Computed values

- ZnAl2O4 spinel in Fd-3m, +1.5% shear strain between [001] and [110]: G0W0+BSE refractive index at 589 nm with excitons 1.781 [measured: unstrained ZnAl2O4 (Fd-3m): refractive index 1.805 (at 589 nm)]
- KAlSe2 in I-42d, at 4 GPa: G0W0+BSE refractive index at 589 nm with excitons 2.327